Computed values

Calculations on Rb<sub>2</sub>Tl(BF<sub>4</sub>)<sub>3</sub> (space group Imm2) with DFT (PBE) yield a ΔH<sub>f</sub> of -2.87 eV/atom. In the lab, YAuSn (P63mc) shows a volume of 22.87 Å³/atom (diffraction). With r2SCAN meta-GGA, we obtain for YAuSn (space group P6<sub>3</sub>mc) a V/N of 23.5 Å³/atom. Experiment gives Tl2Sn2S5 (C2/c) a density of 5.73 g/cm³ (X-ray density, X-ray diffraction). With r²SCAN+rVV10, we obtain for Tl2Sn2S5 (space group C2/c) a theoretical density of 5.73 g/cm³ and a cohesive energy (E<sub>coh</sub>) of 3.51 eV/atom. Calculations on ScBe<sub>2</sub>C<sub>2</sub> (space group P-3m1) with DFT (PBE) yield a V/N of 9.1 Å³/atom. With r2SCAN meta-GGA, we obtain for ThCoNi<sub>4</sub> (space group Amm2) a ΔH<sub>f</sub> of -0.27 eV/atom. With HSE06 hybrid DFT, we obtain for LuMoBO6 (space group P21) a calculated band gap of 4.21 eV. Experimentally, LaAlO3 (R-3c) has a band gap of 5.6 eV (single crystal, optical measurement). Calculations on rhombohedral LAO (space group R-3c) with GW (G0W0@r²SCAN) yield a calculated band gap of 6.03 eV. With DFT (PBE), we obtain for U4Rh2C3 (space group P4/mmm) a V/N of 16.1 Å³/atom. Experimentally, Ba2BiTaO6 (R-3) has a band gap of 3.2 eV (film, 40 nm, optical absorption). With HSE06 hybrid DFT, we obtain for rhombohedral double perovskite Ba<sub>2</sub>BiTaO<sub>6</sub> a calculated E<sub>g</sub>^dir of 3.65 eV. Calculations on lithium metathioborate (LiBS<sub>2</sub>) (space group I-42d) with DFT (PBE) yield a calculated E<sub>g</sub>^dir of 2.51 eV. With evGW0 from r²SCAN, we obtain for potassium phosphide (K<sub>3</sub>P) (space group P6<sub>3</sub>/mmc) an E<sub>g</sub>^dir (evGW₀) of 1.20 eV. With a learned potential, harmonic, on a structure that the potential relaxed and DFT didn't, we obtain for LiTlHgSe<sub>2</sub> (space group I-4m2) (element: Tl) a frequency of the softest zone-centre optic mode with a machine-learning interatomic potential (negative when imaginary) of 25 cm^-1, a MLIP highest zone-center phonon frequency without the non-analytical correction of 312 cm^-1, a MLIP-predicted frequency of the softest cell-doubling mode (negative for an unstable mode) of 16 cm^-1, a wavenumber of the largest imaginary mode from a machine-learned force field (written as negative, 0 if absent) of 0 cm^-1, a phonon ω<sub>max</sub> (MLIP) of 336 cm^-1 and an average phonon frequency from a machine-learning interatomic potential of 126 cm^-1. Calculations on FeSb2O6 (space group P42/mnm) with r2SCAN meta-GGA yield a ΔH<sub>f</sub> of -1.55 eV/atom. With r2SCAN meta-GGA, we obtain for ScRu<sub>3</sub>Sn<sub>2</sub> (space group P-3m1) a calculated band gap of 0.00 eV. Calculations on K<sub>2</sub>Ni<sub>2</sub>O<sub>3</sub> (space group I4/mmm) with r2SCAN meta-GGA yield a magnetization M of 0.00 Bohr magnetons per atom. With r2SCAN meta-GGA, we obtain for BaLaNiO<sub>4</sub> (space group I4mm) a mass loss as O<sub>2</sub> in the first decomposition step of 2.0 %. With r²SCAN+rVV10, we obtain for Cs<sub>2</sub>TaI<sub>7</sub> (space group Fm-3m) a V/N of 51.1 Å³/atom. Calculations on Ca<sub>4</sub>Fe<sub>3</sub>TaO<sub>12</sub> (space group P-1) with r²SCAN+U yield a ΔH<sub>f</sub> of -2.62 eV/atom. Calculations on Co2TiGa (space group Fm-3m) with DFT (PBE) yield a theoretical density of 7.88 g/cm³, a decomposition energy (negative if stable) of -136 meV per atom, a cohesive energy (E<sub>coh</sub>) of 5.00 eV/atom and a Fermi-level density of states of 0.37 per eV per atom. With r2SCAN meta-GGA, we obtain for Ba<sub>2</sub>Pt<sub>3</sub>H<sub>12</sub> (space group I4/mmm) a magnetization M of 0.00 Bohr magnetons per atom. With r2SCAN meta-GGA, we obtain for GdRu2CP (space group Cmcm) a compression modulus of 201 GPa. Calculations on AgVO3 (space group Cmmm) with DFT (PBE) yield a ΔH<sub>f</sub> of -1.65 eV/atom. With r2SCAN meta-GGA, we obtain for Y<sub>12</sub>Ni<sub>6</sub>Pb (space group Im-3) a magnetization M of 0.09 Bohr magnetons per atom. Calculations on calcium chloride iodide (CaICl) (space group P2<sub>1</sub>/c) with r²SCAN+rVV10 yield a ΔH<sub>f</sub> of -2.30 eV/atom. With DFT (PBE), we obtain for Cs3Fe3O4(SeO3)2 (space group C2) a ΔH<sub>f</sub> of -1.33 eV/atom. Calculations on KInBr2 (space group Pnma) with r²SCAN+rVV10 yield a ΔH<sub>f</sub> of -1.34 eV/atom. Calculations on GdIr2B2 (space group I4/mmm) with r2SCAN meta-GGA yield a rigidity modulus of 111 GPa and a tensile modulus of 265 GPa. Calculations on ZrVF6 (space group R-3) with r²SCAN+U yield a calculated band gap of 2.37 eV. Calculations on GaOSe (space group P2<sub>1</sub>) with r²SCAN+rVV10 yield a ΔH<sub>f</sub> of -1.26 eV/atom. With r²SCAN+rVV10, we obtain for Ag<sub>3</sub>TeBr (space group R3) a theoretical density of 7.13 g/cm³, a decomposition energy (negative if stable) of 34 meV per atom and a cohesive energy (E<sub>coh</sub>) of 2.90 eV/atom. Calculations on Rb2Au3 (space group Immm) with r2SCAN meta-GGA yield a ΔH<sub>f</sub> of -0.34 eV/atom. Experiment gives BeH2 (phase not stated) a formation enthalpy of -4.6 kcal/mol (298.15 K). With r2SCAN meta-GGA, we obtain for alpha-BeH2 (space group Ibam) a ΔH<sub>f</sub> of -0.09 eV/atom.